Simulation summary

Ti4S3Se5 in No. 156; r²SCAN (remark: doubtful: it includes the strain energy of another functional's geometry); ΔH_f: -1.4 eV atom⁻¹
rutile magnesium fluoride in No. 136, initial structure: rutile; DFT-LDA; computed lowest direct band-gap energy E_dir: 7.098 eV; vs experimental value: band gap 12.4 eV (reflectance)
RhAgCd2 in No. 225, with the lattice vectors of AuAgCd2; SCAN; D(E) averaged from about 0.2 eV below to about 0.2 eV above E_F: 0.462 states/eV per atom; Fermi-surface average of v_F: 7.261 10⁵ m/s
GeSi in No. 225; CHGNet 0.3.0 (machine-learned potential); v_L (polycrystal): 5.172 km/s; v_t (polycrystal): 2.152 km/s; Debye characteristic temperature from elastic data: 279.1 K
ZrTiC2 in No. 59; GGA-PBEsol; calculated density: 6.038 g cm⁻³; avg. NN distance r_NN: 2.183 Å; cell length a: 3.274 Å; lattice constant b: 4.821 Å; lattice constant c: 5.684 Å; C-site bond length averaged over the 8 nearest neighbours: 2.289 Å
SnGeO2 in Cmc21, at 1 GPa; rev-vdW-DF2; longest Sn bond length in the first coordination shell: 2.453 Å; volumetric strain: -3.377 %
InAlAsBi in No. 25; GGA-PBEsol; cell length a: 4.342 Å; lattice constant b: 4.413 Å; lattice constant c: 6.223 Å; calculated density: 5.929 g cm⁻³; avg. NN distance r_NN: 2.611 Å; shortest center-to-vertex distance in the As coordination polyhedron: 2.530 Å
NaNbS3 in No. 161; GGA-PBEsol (remark: without LO-TO splitting); top zone-centre optical mode: 459 cm-1
In3PAs2 in P3m1; GGA-PBEsol; cell volume per atom: 27 A^3/atom
bcc iron, -1.5% equibiaxial strain in (001); GGA-PBEsol; magnetic moment: 2.1 μB per atom; vs experimental value: unstrained Fe (Im-3m): saturation moment per atom 2.218 μB
In2GaSb3 in No. 156; SCAN (remark: doubtful); D(E) averaged from about 0.2 eV below to about 0.2 eV above E_F: 0.026 states/eV per atom
indium phosphide in No. 186, with the lattice vectors of InAs; GGA-PBE; elastic stiffness c44: 24.21 GPa; polycrystalline Poisson's ratio ν (Hill average): 0.169; v_L (polycrystal): 4.132 km/s; v_t (polycrystal): 2.609 km/s; Debye characteristic temperature from elastic data: 276.2 K; vs experimental value: InP (zincblende, F-43m): Poisson's ratio 0.369 (300 K, stress and strain within {111} plane; derived from measured elastic constants, ultrasonic wave velocity); unstrained InP (F-43m): transverse speed of sound 3.08 km/s, Debye temperature 425 K (quoted as acoustic-phonon Debye temperature, approximate); unstrained InP (zincblende, F-43m): longitudinal speed of sound 5.13 km/s (300 K)
post-perovskite calcium iridate, under an applied pressure of 8 GPa; optB88-vdW (remark: doubtful); magnetic moment: 0.0 μB per atom; vs experimental value: CaIrO3 (Cmcm) at ambient pressure: saturation moment per atom 0.008 μB (polycrystal, 5 K, SQUID magnetometry)
cadmium iodide, two-dimensional structure, +0.75% in-plane biaxial strain; GGA-PBEsol; computed lowest direct band-gap energy E_dir: 2.666 eV
CdZnTe2 in No. 115; GGA-PBE; computed energy gap: 0.7 eV
Fe3CoPdNi in Amm2, -1.5% uniaxial strain along [001]; GGA-PBEsol; longest Pd bond length in the first coordination shell: 2.585 Å; average strain perpendicular to the loading direction: 0.625 %
ZrWO5 in No. 6, +2% equibiaxial strain in (001); rev-vdW-DF2; hole eff. mass (directional harmonic avg.): 1.965 m₀; strain energy E_s: 9.819 meV atom⁻¹; mean in-plane stress (negative in compression): 5.518 GPa
tin carbide in No. 156; GGA-PBE; cell volume per atom: 16 A^3/atom
SrIn2As2 in No. 194, -1.2% uniaxial strain parallel to [11-20]; HSE; computed energy gap: 0.3 eV
MgHgCl4, two-dimensional structure; PBE+D3; E_vac − E_VBM: 7.7 eV
Mg2SbSe2 in P63/mmc; PET-OMAD-S (machine-learned potential) (remark: doubtful: it includes the strain energy of another functional's geometry); ΔH_f: -0.4 eV atom⁻¹
ScGaSnO5 in No. 10; GGA-PBE; Sc-site bond length averaged over the 6 nearest neighbours: 2.134 Å
PbGeSi14 in No. 111; GGA-PBE (remark: doubtful: the gap is so narrow that the bands may be crossed or inverted); computed energy gap: 0.1 eV
Zr3Si in P42/n; r²SCAN; calculated density: 6.057 g cm⁻³; avg. NN distance r_NN: 2.769 Å; cell length a: 11.03 Å; lattice constant c: 5.443 Å; mean first-shell distance ⟨R⟩ for the Zr site: 3.180 Å; vs experimental value: a = 11.01, c = 5.45 Å (Ti3P type)